Computed values

We ran DFT (PBEsol) on neutral Ni_{W} in tetragonal WRhPtNi (space group No. 119) (32 atoms per supercell) and found that its N(E) within ~0.4 eV of EF is 0.879 states/eV per atom.
When K3RbCl8F4 (space group I4/mmm) is calculated with HSE12, the theoretical band-gap energy is 4.65 eV.
We ran DFT (LDA) on Cd_{Na} in tugtupite (Na4BeAlSi4O12Cl) (1/8 substitution) and found that its total magnetic moment per cell is 1 μB and its maximum local spin moment is 0.174 μB.
We ran DFT (r2SCAN) on orthorhombic SrLaAgSSe2 (space group No. 63) and found that its unit-cell parameter a is 4.272 Å, its cell length b is 13.73 Å and its cell parameter along the c axis is 10.85 Å.
We ran DFT (r2SCAN) on rhombohedral Co3PtAl4 (space group No. 146) and found that its bulk modulus B is 166 GPa.
When Ga substituting for Al (site 2 of 2) in Ag3CuAl2 (space group P3m1) (1 in 8) is calculated with OFR2, the N(E) within ~0.4 eV of EF is 0.292 states/eV per atom.
We ran DFT (PBEsol) on Ni_{Cu} in rhombohedral SrAu2Cu (space group No. 166) (1/8 substitution) and found that its N(E) within ~0.4 eV of EF is 0.368 states/eV per atom.
We ran SevenNet-0+D3(BJ) (machine-learned potential) on tetragonal ZrS (space group No. 109) and found that its cell volume per atom is 17.6 Å^3/atom. When ZrS (P4/nmm) is measured, the volume is 19.88 Å³/atom (diffraction).
We ran DFT (r2SCAN) on O_{C} in Zr3AlC2 MAX phase (space group No. 194) (with 6.25% oxygen) and found that its unit-cell parameter a is 3.332 Å, its cell parameter along the c axis is 19.85 Å, its avg. dopant–NN distance (6 neighbors) is 2.341 Å and its per-atom volume change ΔV/V0 is -0.649 %.
We ran hybrid DFT (HSE06) on a neutral Co interstitial in Co2Al2Ge (space group P-3m1) (30-atom cell, from the pure elements) (remark: doubtful: it includes the strain energy of another functional's geometry) and found that its E_form is -1.31 eV.
When the (110) surface of V2MoFe (space group Fm-3m) (6.2 Å film) is calculated with DFT (PBEsol), the N(E) within ~0.2 eV of EF is 1.086 states/eV per atom.
We ran hybrid DFT (HSE06) on Se_{As} (site 5 of 5) in monoclinic GaAl5As5Sb (space group No. 6) (1/20 substitution) and found that its theoretical largest eigenvalue gap in the neighborhood of the Fermi level is 1.300 eV and its theoretical energy separation between the highest filled and lowest empty states is 0.000 eV.
We ran DFT (PBEsol) on monoclinic KCr3S5 (space group No. 12) (remark: not the ground state) and found that its maximum local spin moment is 2.783 μB.
When neutral v_{Ca} in tetragonal Ca4InSb (space group No. 123) (pure-element reservoirs, 24-atom supercell) is calculated with DFT (PBEsol), the E_form is 1.70 eV.
We ran PET-OMat-S (machine-learned potential) on Mg2LaCo9 (space group R-3m) (remark: doubtful: the cell is unstable against strain in DFT) and found that its Hill shear modulus is 39.62 GPa, its Young's modulus E in the Hill approximation is 106.2 GPa, its C11 is 153.2 GPa, its C12 is 92.96 GPa, its C13 is 75.48 GPa and its C33 is 204.0 GPa.
When the (10-10) surface of ScTiIr (space group P-62m) (15.0 Å film) is calculated with hybrid DFT (HSE06), the work function is 3.26 eV.
We ran hybrid DFT (HSE06) on a two-dimensional crystal of Sc2SbAsSTe5 (remark: doubtful) and found that its E_vac − E_CBM is 4.52 eV.
We ran revTPSS on neutral v_{Rh} in rhombohedral Ca2IrRh3 (space group No. 166) (24 atoms per supercell) (remark: doubtful: the average over energy may be far from the value at the Fermi level itself, and can even change the other way) and found that its N(E) within ~0.4 eV of EF is 0.940 states/eV per atom.
When the orthorhombic RhPt3In (001) surface (space group No. 63) (7.9-Å-thick slab) is calculated with DFT (PBEsol), the E_surf is 1.97 J/m2.
When Hg_{In} (next to 3 In and 6 La) in trigonal La3Co2In4 (space group No. 143) (1/12 substitution) is calculated with hybrid DFT (HSE06) (remark: doubtful: the result may owe much to the strain of another method's geometry), the N(E) within ~0.4 eV of EF is 0.527 states/eV per atom.
When a neutral Mg-on-Cu antisite in CaMg2Cu2 (space group C2/m) (45-atom cell) is calculated with hybrid DFT (HSE06), the N(E) within ~0.4 eV of EF is 0.367 states/eV per atom.
When Cr_{Ni} in hexagonal BaNiO3 (space group No. 186) (1/6 substitution) is calculated with DFT (PBEsol), the total magnetic moment per cell is 2 μB and the maximum local spin moment is 1.265 μB.
We ran hybrid DFT (HSE06) on a neutral Ni vacancy in Ni2CuSb (space group Fm-3m) (32-atom cell) and found that its N(E) within ~0.4 eV of EF is 0.348 states/eV per atom.
We ran PBEsol+DMFT on the tetragonal MnGaGe (100) surface (space group No. 139) (7.8-Å-thick slab) and found that its long-time d-shell moment in the paramagnet (maximum over sites) is 3.410 μB and its instantaneous d-shell moment (maximum over sites) is 3.575 μB.
When orthorhombic HfO2 (space group No. 31) is calculated with hybrid DFT (HSE06), the cell volume per atom is 10.9 Å^3/atom. In the lab, HfO2 (P21/c) shows a volume of 11.53 Å³/atom (diffraction).
We ran hybrid DFT (HSE06) on the monoclinic Ga5PAs2Sb2 (010) surface (space group No. 8) (6.1-Å-thick slab) and found that its valence band maximum below the vacuum level is 5.32 eV.
We ran PBEsol+DMFT on hexagonal Fe6SiSnGe (space group No. 174) and found that its long-time d-shell moment in the paramagnet (maximum over sites) is 1.827 μB, its instantaneous d-shell moment (maximum over sites) is 2.294 μB and its effective mass enhancement is 3.939.
We ran hybrid DFT (HSE06) on the wolframite-type GaNbO4 (001) surface (7.4-Å-thick slab) and found that its theoretical smallest direct gap is 4.269 eV.
When the tetragonal PdAg4Zn5 (101) surface (space group No. 123) (6.0-Å-thick slab) is calculated with DFT (LDA) (remark: doubtful: it includes the strain energy of another functional's geometry), the E_surf is 1.77 J/m2.
We ran r2SCAN+rVV10 on P_{O} (site 1 of 2) in tetragonal WV2O6 (space group No. 136) (1/24 substitution) and found that its N(E) within ~0.4 eV of EF is 0.332 states/eV per atom, its spin polarization near the Fermi level is 96.45 %, its total magnetic moment per cell is 15 μB and its maximum local spin moment is 1.600 μB.
When orthorhombic Ru2Ni3Si5 (space group No. 65) is calculated with vdW-DF3-opt2, the N(E) within ~0.4 eV of EF is 0.372 states/eV per atom.
When a sheet of h-BN (space group P63/mmc) (2 layers) is calculated with DFT (LDA), the cleavage energy Ecl is 0.16 J/m2.